First-principles data

Formula	Space group	System	Theory	Remark	Result	observed
cotunnite (PbCl2)	Pnma	on the r2SCAN+rVV10 structure	diffusion Monte Carlo	-	crystal cohesive energy 3.37 eV per atom	cohesive energy 191 kcal/mol, or 2.761 eV per atom (298 K)
BiAgP2S6	P-1	-	DFT-PBEsol	-	E_form -0.29 eV per atom	-
KSb	P21/c	-	DFT-PBEsol	-	a-axis length 7.133 angstrom; unit-cell parameter b 6.948 angstrom; cell length c 13.306 angstrom; β 114.97 degrees	a = 7.156, b = 6.917, c = 13.355 Å (diffraction, on the paper's own axes)
Ta2NiBa3O9	P-3m1	-	r2SCAN+rVV10	-	calculated bandgap 3.17 eV	-
defect chalcopyrite In2HgSe4	-	-	B3LYP	-	a-axis length 6.104 angstrom; cell length c 11.922 angstrom	a = 5.752 Å (tetragonal)
cubic LiI	-	-	RPBE	-	atomic volume 29.0 Å³ per atom	volume 27.00 Å³/atom (diffraction)
Na2Be4B4O11	P1	-	r2SCAN0	-	atomic volume 9.4 Å³ per atom	-
cementite (Fe3C)	Pnma	-	vdW-DF-cx	-	magnetic moment per atom 1.31 μ_B/atom	saturation moment per atom 1.2 μB (cementite, 291 K, average per Fe atom at 18 C)
InGdBa2Se5	Cmc21	-	B3LYP	-	atomic volume 32.5 Å³ per atom	volume 29.57 Å³/atom (153 K, diffraction)
BaV2O8Se	Pnma	-	vdW-DF3-opt2	-	atomic volume 13.9 Å³ per atom	volume 14.02 Å³/atom (296 K, diffraction)
KOH	P21/c	-	optB88-vdW	-	E_form -1.48 eV per atom	KOH (P21/m): formation enthalpy -424.8 kJ/mol (298 K)
rock-salt KF	-	-	optB88-vdW	without LO-TO splitting	maximum zone-center phonon frequency (no LO-TO splitting) 197 cm^-1	highest zone-centre phonon 185.8 cm⁻¹
monoclinic Ga2S3	Cc	-	HSEsol	the highest polar mode's	frequency of the q = 0 transverse optical mode 415 cm^-1	Ga2S3 (γ, F-43m): zone-centre TO phonon 9.45 THz, or 315 cm⁻¹ (298 K, infrared reflectivity)
KEuSiS4	P21	-	AM05	-	a-axis length 6.521 angstrom; unit-cell parameter b 6.591 angstrom; cell length c 8.741 angstrom; β 107.33 degrees	-
tetragonal FeTe	-	-	PBE+U	-	a-axis length 4.423 angstrom; cell length c 6.718 angstrom	a = 3.829, c = 6.288 Å (C38)
lawsonite (CaAl2Si2O7(OH)2·H2O)	Cmcm	-	DFT-PBE	-	E_form -2.34 eV per atom	formation enthalpy -4879.1 kJ/mol for CaAl2Si2O7(OH)2(H2O) (lawsonite, single crystal)